Q: What does PET-OMat-S (machine-learned potential) give for rhombohedral Cr-Mn-Co-Al compound CrMnCo4Al2 (R-3m)?
A: The elastic constant C44 is 84.59 GPa, the Poisson's ratio (Hill average) is 0.280, the longitudinal speed of sound in a polycrystal is 6.684 km/s, the transverse speed of sound in a polycrystal is 3.692 km/s and the elastic Debye temperature is 541.3 K.

Q: What does PBEsol give for monoclinic Au-Zn-Sn compound Au8Zn2Sn (C2/m)?
A: The volume is 17.0 Å³/atom.

Task: estimate the PBEsol result for cubic zirconium platinum boride (Zr2Pt6B) (Fm-3m).
Answer: density of states within about 0.2 eV of the Fermi level 1.112 states/eV per atom

Q: What does WC give for W2CoPt (Pmmm) (on the lattice of W2IrPt)?
A: The net magnetic moment is 0.08 μB/atom.

Task: estimate the PBEsol result for tetragonal Ba-Mg-Al compound Ba4Mg3Al (P4/mmm).
Answer: density of states within about 0.2 eV of the Fermi level 0.814 states/eV per atom, shear modulus (Hill average) 12.69 GPa, Young's modulus (Hill average) 31.39 GPa, elastic constant C11 28.11 GPa, elastic constant C12 15.29 GPa and elastic constant C13 16.21 GPa

Q: What does r²SCAN give for tetragonal Ca2Sr2SiGe (P-4m2)?
A: The density is 2.899 g/cm³, the mean distance to the nearest neighbour is 3.210 Å, the lattice constant a is 5.245 Å, the lattice constant c is 7.415 Å and the mean distance from the Ca site to its 4 nearest neighbours is 3.211 Å.

Q: What does rev-vdW-DF2 give for a sheet of WSeTe?
A: The electron affinity is 4.66 eV.

Task: estimate the HSE06+D3 result for CSe2 (Cmce) (at 0.5 GPa).
Answer: volume 29.9 Å³/atom

Task: estimate the MACE-MPA-0 (machine-learned potential) result for BaCuTeO6 (P-31m).
Answer: volume 16.1 Å³/atom

Q: What does HSE06 give for trigonal sodium strontium selenide (Na2SrSe2) (P-3m1) (-2% biaxial strain in the (11-20) plane)?
A: The theoretical smallest direct gap is 3.383 eV, the hole mass (harmonic mean over directions) is 0.747 m_e, the energy relative to the unstrained cell is 5.020 meV/atom and the mean in-plane stress, positive in tension is -1.353 GPa.

Q: What does HSE06 give for orthorhombic zirconium tantalum nitride (Zr3Ta5N8) (Amm2) (on the lattice of Ta5Nb3N8)?
A: The theoretical band gap is 0.00 eV.

Task: estimate the HSE06+D3 result for trigonal ZrP2O6H2 (P-3m1) (+1.6% biaxial strain in the (0001) plane).
Answer: lattice constant a 5.531 Å, density 2.926 g/cm³, mean distance to the nearest neighbour 1.524 Å, shortest distance from P to its first shell of neighbours 1.391 Å, longest distance from P to its first shell of neighbours 1.519 Å and strain normal to the (0001) plane -2.481 %
Measurements on unstrained ZrP2O6H2 (P-3m1) find a = 5.418, c = 5.579 Å (diffraction).